According to r2SCAN, Mo2HfTaC2N2 [C2/m] has an atomic volume of 11 A^3/atom.
At the PBEsol level, FeNiSe4 [P21/c] shows an atomic volume of 16 A^3/atom.
According to r2SCAN, La$_2$Pd$_6$Zn [#164] has an atomic volume of 19 A^3/atom.
According to r2SCAN, Co$_3$AgCu$_2$ [#6] has an atomic volume of 12 A^3/atom.
At the r2SCAN level, Sr6LiMgPd6 [C2/m] shows an atomic volume of 26 A^3/atom.
According to SevenNet-l3i5 (machine-learned potential), ordered Hf$_{0.5}$Ti$_{0.5}$O$_2$ [#109] has an atomic volume of 12 A^3/atom.
At the GAM level, RuIn2 [P4/mmm] shows an atomic volume of 22 A^3/atom.
At the vdW-DF3-opt2 level, Al4P3N [Pm-3m] shows an atomic volume of 14 A^3/atom.
At the AM05 level, Zn$_6$S$_5$Se [#21] shows an atomic volume of 20 A^3/atom.
According to PBEsol, ordered Sr$_{0.5}$Ca$_{2.5}$Ga$_2$P$_4$ [#5] has an atomic volume of 22 A^3/atom.
According to r²SCANh, SrGa2O4 [Fd-3m] has an atomic volume of 12 A^3/atom. As measured, SrGa2O4 (P21/c) has a volume of 14.42 Å³/atom (diffraction).
At the HSE06 level, ordered Sn$_{0.125}$Ge$_{0.25}$Si$_{0.625}$ [#121] shows an atomic volume of 22 A^3/atom.
According to PET-MAD-S 1.6 (machine-learned potential), In$_6$NSbP$_2$As$_2$ [#8] has an atomic volume of 26 A^3/atom.
At the PBEsol level, SrPb$_2$Te$_3$ [#164] shows an atomic volume of 34 A^3/atom.
At the SevenNet-l3i5 (machine-learned potential) level, TiAg$_4$ [#87] shows an atomic volume of 18 A^3/atom.
According to r2SCAN, Sc$_9$Bi$_3$C$_2$N [#164] has an atomic volume of 19 A^3/atom.